We ran AM05 on PbCl$_2$ (lead(II) chloride) (P2$_1$/m) and found that its mean atomic volume is 29 Å^3/atom. In experiments on PbCl2 (Pnma), the volume is 25.91 Å³/atom (diffraction).

When CdHg3S3Te (Pmn21) is calculated with Stillinger-Weber (force field), the mean atomic volume is 27 Å^3/atom.